ScP (P63/mmc) by PET-OMat-S (machine-learned potential) → volume 19 Å³ per atom; vs experiment: ScP (Fm-3m): volume 18.74 Å³/atom (diffraction)
BiTlSeTe (P-6m2) by HSE06 → volume 33 Å³ per atom
KNp2Se6 (Immm) by SevenNet-l3i5 (machine-learned potential) → volume 28 Å³ per atom; vs experiment: volume 26.72 Å³/atom (296 K, diffraction)
lithium nitrate (R-3c), +1.5% uniaxial deformation along [1-100] by SevenNet-0+D3(BJ) (machine-learned potential) → volume 10 Å³ per atom